Simulation summary

[DFT (r2SCAN)] Ba1 Ga4 O7 (Pmn2_1, orthorhombic): volume = 14.3 Å³/atom
[DFT-PBEsol] B1 In3 N8 Y4 (P3m1, trigonal), at 10 GPa: volume = 14.6 Å³/atom
[BEEF-vdW] C4 O2 Se4 (P2_1/c, monoclinic), at 3 GPa: volume = 17.7 Å³/atom
[rVV10] C8H12Cl4N4O2V2 (P-1, triclinic), at 0.5 GPa: volume = 12.4 Å³/atom [expt.: C8H12Cl4N4O2V2 (P-1) at ambient pressure: volume = 13.76 Å³/atom (120 K, diffraction)]
[DFT (r2SCAN)] VTiSi4 (F222), -3% biaxial strain in the (001) plane: volume = 12.6 Å³/atom
[DFT (r2SCAN)] BaSrGeAs2 (P21), -0.75% biaxial strain in the (001) plane: volume = 29.6 Å³/atom
[PET-MAD-S 1.6 (machine-learned potential)] As2 Ga3 In2 Sb3 (R3m, rhombohedral): volume = 28.8 Å³/atom
[GFN1-xTB (tight binding)] Mo1 Nb2 Re1 Se8 (P3m1, trigonal), ε_biax = -2% in the (0001) plane (remark: doubtful: it relaxed to a cell whose proportions differ from the given one's by over 8%): volume = 17.9 Å³/atom
[MACE-MPA-0 (machine-learned potential)] Sc3SiSe2 (C2/c): volume = 20.5 Å³/atom
[r2SCAN+SOC] Zr2InN (P63/mmc), -0.5% uniaxial strain along [0001]: volume = 17.4 Å³/atom
[hybrid DFT (HSE06)] Mg2 S1 Te1 (Cm, monoclinic): volume = 27.7 Å³/atom
[DFT-PBEsol] Ir2NiCu2Al5 (Cm): volume = 14.1 Å³/atom
[rev-vdW-DF2] Cl2 F1 La1 (R3m, rhombohedral): volume = 23.7 Å³/atom
[r2SCAN+D3(BJ)] Xe (Fm-3m, cubic), at 4 GPa: volume = 42.1 Å³/atom
[DFT-PBEsol] Cu1 Pt1 (Pmmn, orthorhombic): volume = 13.5 Å³/atom
[r2SCAN+D3(BJ)] S (C2/c, monoclinic), ε_biax = -0.75% in the (100) plane: volume = 25.1 Å³/atom [expt.: unstrained S (Fddd): volume = 25.78 Å³/atom (diffraction)]
[DFT-PBEsol] La3 Lu2 O9 Y1 (P3m1, trigonal): volume = 14.4 Å³/atom
[DFT (r2SCAN)] Sr2ScIn3O8 (R-3m): volume = 14.9 Å³/atom
[DFT (r2SCAN)] Ag3 F1 O4 S1 (P-43m, cubic), ε_biax = -2.4% in the (001) plane: volume = 13.7 Å³/atom
[MS-PBEl] O1 Ti1 Y3 (Pm-3m, cubic): volume = 22.8 Å³/atom
[DFT (r2SCAN)] Cu10 Ni5 Ti1 (Cmmm, orthorhombic): volume = 11.4 Å³/atom
[HSE06+D3] Hg1 I1 (I4/mmm, tetragonal), at 2 GPa: volume = 32.9 Å³/atom [expt.: Hg1 I1 (I4/mmm) at ambient pressure: volume = 34.92 Å³/atom (150 K, diffraction)]
[DFT (r2SCAN)] As5 Ga1 In4 (I-4, tetragonal): volume = 27.3 Å³/atom
[DFT-PBEsol] Al2 Ga1 N4 Sc1 (Cmmm, orthorhombic), at 6 GPa: volume = 9.2 Å³/atom
[SOGGA] B1 In5 P5 Sb1 (Pmm2, orthorhombic): volume = 23.6 Å³/atom
[PET-OMat-S (machine-learned potential)] Mg1 Mn1 Se2 (P-4m2, tetragonal), ε_biax = -1% in the (001) plane: volume = 26.1 Å³/atom
[PET-OMAD-S (machine-learned potential)] Ba1 Pb1 Te2 (P4/mmm, tetragonal): volume = 38.0 Å³/atom
[PET-OMat-S (machine-learned potential)] AlB2-type VB2 (P6/mmm, hexagonal): volume = 7.9 Å³/atom [expt.: volume = 7.82 Å³/atom (diffraction)]
[hybrid DFT (HSE06)] La1 Mg2 Nb1 O6 (C2/m, monoclinic): volume = 13.4 Å³/atom
[CHGNet 0.3.0 (machine-learned potential)] Mn1 S2 Te1 (R-3m, rhombohedral), ε_biax = +1% in the (0001) plane: volume = 19.6 Å³/atom
[optPBE-vdW] Cd1 O3 Ti1 (I4/mcm, tetragonal): volume = 11.5 Å³/atom [expt.: Cd1 O3 Ti1 (Pna21): volume = 11.03 Å³/atom (diffraction)]
[DFT-PBEsol] Au2 Sb1 Sn1 (Imma, orthorhombic): volume = 22.5 Å³/atom